{"formula": "Hf2ZrSe4Te2", "sg": "C2/m", "case": "atomically thin sheet, 1 layer", "xc": "r2SCAN+rVV10", "VBM depth below vacuum [eV]": 5.02}
{"formula": "HfS2", "sg": "P63/mmc", "case": "sheet, 4 layers", "xc": "DFT-PBEsol", "VBM depth below vacuum [eV]": 6.48}
{"formula": "W2Te3S", "case": "atomically thin sheet", "xc": "r2SCAN+rVV10", "remark": "doubtful: it includes the strain energy of another functional's geometry", "formation energy per atom [eV atom⁻¹]": -0.20}
{"formula": "NiAg2Al5", "sg": "Pmm2", "case": "(110) surface plane, 7.0 Å film", "xc": "DFT-PBEsol", "electronic DOS in a window of about ±0.2 eV centered on the Fermi energy [states/eV per atom]": 0.302}
{"formula": "InGa3Se3S", "sg": "P3m1", "case": "indium-site lead (PbIn), 1 in 4", "xc": "PBE+D3(BJ)", "a-axis length [Å]": 3.819, "cell parameter along the c axis [Å]": 16.07, "mean dopant–neighbour distance over the 4 closest atoms [Å]": 2.713, "ΔV/V (per-atom volumes) [%]": 1.335}
{"formula": "LaY2LuO6", "sg": "P3m1", "case": "lutetium-site tin (SnLu), 1 in 4", "xc": "DFT (r2SCAN)", "calculated E_gap (HOMO-LUMO) [eV]": 0.618}
{"formula": "rock-salt AlN", "xc": "DFT-PBEsol", "maximum zone-centre phonon frequency ω_max of the modelled cell [cm-1]": 711.4}
{"formula": "ZrNi4Zn", "sg": "F-43m", "case": "zirconium-site niobium (NbZr), 1 in 4", "xc": "DFT-PBEsol", "electronic DOS in a window of about ±0.4 eV centered on the Fermi energy [states/eV per atom]": 0.731}
{"formula": "W2CO", "sg": "P3m1", "case": "(11-20) surface plane, 7.3 Å film", "xc": "DFT (r2SCAN)", "conduction band minimum below the vacuum level [eV]": 4.39}
{"formula": "YInSc2Al2N6", "sg": "C2", "xc": "HSEsol", "calculated E_gap [eV]": 2.65}
{"formula": "Pb2TeS", "sg": "P4/mmm", "xc": "DFT-PBE", "Hill-averaged shear modulus GH [GPa]": 25.84, "E_Hill [GPa]": 64.77, "enthalpy of mixing ΔH_mix from the Fm-3m end members PbS and PbTe [meV/atom]": 85.14, "Poisson's ratio from the Hill-averaged bulk and shear moduli": 0.253, "polycrystalline longitudinal sound velocity [km/s]": 3.222, "aggregate shear-wave velocity VS [km/s]": 1.853}
{"formula": "Ga6Te3Se2S", "case": "atomically thin sheet", "xc": "DFT (LDA)", "remark": "doubtful: the cell and its end members may not have kept one structure", "mixing energy relative to isostructural Ga2TeSe and Ga2TeS sheets [meV/atom]": -2.117}
{"formula": "K2PtCl6-type Rb2TeCl6", "xc": "LAK", "remark": "doubtful: it includes the strain energy of another functional's geometry", "formation energy per atom [eV atom⁻¹]": -1.54, "measured": "formation enthalpy = -1237 kJ/mol (single crystal, 298 K)"}
{"formula": "AgInPt3O8", "sg": "R3m", "case": "neutral oxygen monovacancy (VO) (site 2 of 4), 26-atom cell", "xc": "LAK", "calculated largest gap near EF [eV]": 0.269, "calculated E_gap (HOMO-LUMO) [eV]": 0.197}
{"formula": "InBi", "case": "thin film exposing the (100) face, about 10 Å thick, with As for the outermost Bi", "xc": "PBEsol+D3(BJ)", "electronic DOS in a window of about ±0.2 eV centered on the Fermi energy [states/eV per atom]": 0.290}
{"formula": "Sc3In2N5", "sg": "Immm", "case": "neutral In-on-Sc antisite (site 2 of 2), 30-atom cell, from the pure elements", "xc": "DFT-PBEsol", "E_f [eV]": 4.75}
{"formula": "CsCl-type VMn", "case": "(110) surface plane, 8.0 Å film", "xc": "PET-MAD-S 1.6 (machine-learned potential)", "surface energy [J/m^2]": 3.54}
{"formula": "InGaNAs", "case": "thin film exposing the (11-20) face, about 8 Å thick (on the ordered crystal's own axes), with Sb for the outermost As", "xc": "DFT-PBE", "VBM depth below vacuum [eV]": 4.84}
{"formula": "FeNiB2", "sg": "Amm2", "case": "(010) surface plane, 7.3 Å film", "xc": "DFT-PBE", "electronic DOS in a window of about ±0.2 eV centered on the Fermi energy [states/eV per atom]": 0.560, "DOS spin polarization near EF [%]": -14.56, "largest atomic spin magnetic moment [Bohr magnetons]": 2.085}
{"formula": "Ga4TeSe2S", "sg": "P3m1", "case": "neutral gallium on the selenium site (GaSe) (site 1 of 2), 32-atom cell", "xc": "PBE+D3(BJ)", "mean outward displacement of first-shell atoms from the defect site [Å]": 0.080, "maximum atomic displacement in the host lattice [Å]": 0.120}
{"formula": "Ge2Si", "sg": "Cmcm", "case": "(001) surface plane, 9.9 Å film, hydrogen-capped", "xc": "DFT-PBE", "E_surf with the bulk solid and H2 molecules as reference states [J/m^2]": 0.232}
{"formula": "GeBi3SbTe7", "sg": "P3m1", "case": "neutral tellurium monovacancy (VTe) (site 3 of 7), 36-atom cell, from the pure elements", "xc": "DFT (LDA)", "remark": "doubtful: it includes the strain energy of another functional's geometry", "E_f [eV]": 1.77}
{"formula": "tetragonal FeTe", "sg": "P4/nmm", "case": "atomically thin sheet, 4 layers", "xc": "DFT (r2SCAN)", "work function Φ [eV]": 4.74, "measured": "FeTe (P4/nmm): work function = 4.43 eV (film, 10 layers, (001) face, UPS)"}
{"formula": "TiIrO4", "sg": "Cmmm", "case": "neutral O vacancy (next to 2 Ir and 1 Ti), 24-atom cell", "xc": "DFT-PBE", "mean outward displacement of first-shell atoms from the defect site [Å]": -0.034, "maximum atomic displacement in the host lattice [Å]": 0.090}